Simulation summary

PBE0 predicts that cubic Sc2O3 (Ia-3) has a heat of formation of -3.75 eV per atom. In experiments on it, the formation enthalpy is -455.4 kcal/mol (298 K). BLYP gives Rh2O3 (R-3c) a heat of formation of -0.77 eV per atom. In experiments on Rh2O3 (phase not stated), the formation enthalpy is -91.5 kcal/mol, or -0.794 eV/atom (298 K). DFT-r2SCAN gives dichromium nitride (P3̄1m) a heat of formation of -0.44 eV per atom. Experimentally, it has a formation enthalpy of -114.7 kJ/mol (298 K). SCAN gives alpha-tin monoxide a heat of formation of -1.34 eV per atom. In the lab, SnO (P4/nmm) shows a formation enthalpy of -285.8 kJ/mol (romarchite). PBE0 gives alpha-magnesium bismuthide (P3̄m1) a heat of formation of -0.34 eV per atom. When it is measured, the formation enthalpy is -36.5 kcal/mol. rVV10 predicts that WB4 (P63/mmc) has a heat of formation of -0.19 eV per atom. r2SCAN0 gives B1 barium oxide a heat of formation of -2.75 eV per atom. Experimentally, it has a formation enthalpy of -553.5 kJ/mol. BEEF-vdW predicts that nickelphosphide (trinickel phosphide) has a heat of formation of -0.41 eV per atom. In experiments on Ni3P (I-4), the formation enthalpy is -52.4 kcal/mol (298 K). r2SCAN+D3 predicts that D024 Pd₃Ti has a heat of formation of -0.67 eV per atom. Measurements on it find a formation enthalpy of -260 kJ/mol. r2SCAN0 predicts that A15 Nb₃Pb (Pm3̄n) has a heat of formation of -0.10 eV per atom. Measurements on it find a formation enthalpy of -0.1078 eV/atom (high-temperature direct synthesis calorimetry). BLYP predicts that Ca₃Cr₂O₁₂Si₃ garnet has a heat of formation of -2.87 eV per atom. As measured, it has a formation enthalpy of -6034.6 kJ/mol (uvarovite, 298 K). BEEF-vdW predicts that potassium tungstate (C2/m) has a heat of formation of -2.29 eV per atom. In the lab, it shows a formation enthalpy of -1510.3 kJ/mol. r2SCAN+rVV10, corrected for spin-orbit coupling gives A15 V3Ir (Pm-3n) a heat of formation of -0.57 eV per atom. vdW-DF-cx predicts that tetragonal tungsten disilicide has a heat of formation of -0.38 eV per atom. As measured, it has a formation enthalpy of -92 kJ/mol (MoSi2-type, C11b, 298 K). r2SCANh predicts that Ru3Sn7 (Im-3m) has a heat of formation of -0.20 eV per atom. r2SCAN+D4 predicts that PbSe₂Ta (P6̄m2) has a heat of formation of -0.78 eV per atom. AM05 gives orthorhombic tantalum(V) nitride a heat of formation of -1.04 eV per atom. Experimentally, it has a formation enthalpy of -849.8 kJ/mol (powder, high-temperature oxide melt drop solution calorimetry). DFT-HSE06 predicts that tungsten hexachloride (R3̄) has a heat of formation of -0.87 eV per atom. Experimentally, it has a formation enthalpy of -602.5 kJ/mol (298 K). vdW-DF3-opt2 gives B₁₁Li₆O₂₂Rb₅ (C2) a heat of formation of -2.48 eV per atom. MS2 gives magnesium oxide (Fm3̄m) a heat of formation of -2.81 eV per atom. Measurements on it find a formation enthalpy of -601.24 kJ/mol, or -3.1157 eV/atom (periclase, 298.15 K). vdW-DF2 gives otavite (cadmium carbonate) (R3̄c) a heat of formation of -1.46 eV per atom. When CdCO3 (R-3c) is measured, the formation enthalpy is -750.6 kJ/mol (otavite, 298 K). optB86b-vdW predicts that Cs₂MgSe₈Sn₃ (P2₁2₁2₁) has a heat of formation of -0.76 eV per atom. MS2 gives AlC₃Ta₄ MAX phase a heat of formation of -0.49 eV per atom. rVV10 gives dysprosium(III) sulfide (Pnma) a heat of formation of -2.17 eV per atom. r2SCAN, corrected for spin-orbit coupling predicts that cubic cesium tin chloride (Pm3̄m) has a heat of formation of -1.63 eV per atom. r2SCAN, corrected for spin-orbit coupling predicts that Bi₂CdS₄ (C2/m) has a heat of formation of -0.44 eV per atom. DFT-r2SCAN predicts that cesium thiocyanate (Pnma) has a heat of formation of -0.56 eV per atom. Experimentally, it has a formation enthalpy of -50 kcal/mol (298 K, thiocyanate). DFT-r2SCAN gives InP₂Se₆Tl (P1̄) a heat of formation of -0.38 eV per atom. revTPSS predicts that cadmium chromium sulfide thiospinel has a heat of formation of -0.72 eV per atom. DFT-PBEsol predicts that MgZn2-type HfMn₂ has a heat of formation of -0.25 eV per atom. Measurements on it find a formation enthalpy of -60.9 kJ/mol (powder, high-temperature direct synthesis calorimetry). BEEF-vdW gives gamma-Si3N4 (Fd-3m) a heat of formation of -0.87 eV per atom. Experimentally, it has a formation enthalpy of -776 kJ/mol (powder, oxide melt drop solution calorimetry). DFT (LDA) predicts that MnP-type iridium monosilicide has a heat of formation of -0.73 eV per atom. As measured, it has a formation enthalpy of -134 kJ/mol (298 K).